Simulation summary

monoclinic LiSbSe2 (space group C2/c, no. 15) / HSE06 / calculated minimum direct band gap: 0.17 eV
monoclinic ThTa2O7 (space group C2/m, no. 12) / HSE06 / calculated minimum direct band gap: 4.27 eV / calculated SOC-corrected band gap: 4.26 eV
InGa2AlO6 (space group Cm) / HSE06 / calculated minimum direct band gap: 4.11 eV
trigonal Mg5O(OH)8 (space group P-3m1, no. 164) / HSE06 / calculated minimum direct band gap: 5.83 eV
M'-LuTaO4 (space group P2/c) / HSE06 / calculated minimum direct band gap: 6.11 eV
orthorhombic CaTeO4 (space group Pbcn, no. 60) / HSE06 / calculated minimum direct band gap: 4.35 eV
monoclinic Bi3InSn2Se8 (space group C2/m, no. 12) / r²SCAN+rVV10 / calculated minimum direct band gap: 0.31 eV
CdAlAsS (space group R3m) / HSE06 / calculated minimum direct band gap: 2.19 eV
Li2In2GeSe6 (space group Cc) / HSE06 / calculated minimum direct band gap: 2.19 eV / calculated SOC-corrected band gap: 2.11 eV [lab value: band gap = 2.3 eV (powder), band gap = 2.3 eV]
KLiTe (space group P4/nmm) / HSE06 / calculated minimum direct band gap: 3.28 eV / calculated SOC-corrected band gap: 3.01 eV
cubic Rb2Pb2Te3 (space group I2_13, no. 199) / HSE06 / calculated minimum direct band gap: 1.93 eV / calculated SOC-corrected band gap: 1.18 eV
triclinic Gd3NCl6 (space group P-1, no. 2) / HSE06 / calculated minimum direct band gap: 4.98 eV
orthorhombic Sr5Sn2P6 (space group Pbam, no. 55) / HSE06 / calculated minimum direct band gap: 1.04 eV / calculated SOC-corrected band gap: 1.01 eV / mass density: 4.07 g cm⁻³ / energy above the convex hull of competing phases: 2 meV/atom
alpha-Y2Si2O7 (space group P-1) / r2SCAN / calculated minimum direct band gap: 5.60 eV
HoBiSe3 (space group Pnma) / HSE06 (remark: 4f levels left out) / calculated minimum direct band gap: 1.74 eV / calculated SOC-corrected band gap: 1.30 eV
monoclinic LiAgV2O4F4 (space group P2/c, no. 13) / HSE06+D3 / calculated minimum direct band gap: 3.48 eV / mass density: 4.36 g cm⁻³ / energy above the convex hull of competing phases: -22 meV/atom
orthorhombic Ca2CdAs2 (space group Cmc2_1, no. 36) / r2SCAN / calculated minimum direct band gap: 1.35 eV [lab value: band gap = 1.0 eV (UV/vis absorption)]
monoclinic ScAsTe3 (space group P2_1/m, no. 11) / HSE06 / calculated minimum direct band gap: 1.09 eV
monoclinic Mg2Te3O8 (space group C2/c, no. 15) / HSE06 / calculated minimum direct band gap: 4.89 eV / calculated SOC-corrected band gap: 4.76 eV
orthorhombic Y2Se3 (space group Fddd, no. 70) / HSE06 / calculated minimum direct band gap: 2.21 eV / mass density: 4.74 g cm⁻³ / energy above the convex hull of competing phases: -101 meV/atom [lab value: density = 5.13 g/cm³]
Ba2ZnS3 (space group Pnma) / HSE06 / calculated minimum direct band gap: 2.94 eV / calculated SOC-corrected band gap: 2.91 eV [lab value: band gap = 3.18 eV (powder, optical absorption spectrum)]
tetragonal Cd4ZnTe5 (space group I-4m2, no. 119) / HSE06 / calculated minimum direct band gap: 1.65 eV / calculated SOC-corrected band gap: 1.35 eV [lab value: Cd0.8Zn0.2Te (alloy, F-43m): optical gap = 1.57 eV (300 K, transmission cut-on energy, optical transmission)]
monoclinic Y2IrO6 (space group P2_1/c, no. 14) / HSE06 / calculated minimum direct band gap: 1.80 eV / calculated SOC-corrected band gap: 1.71 eV
monoclinic CuCdGaS3 (space group Cm, no. 8) / HSE06 / calculated minimum direct band gap: 1.46 eV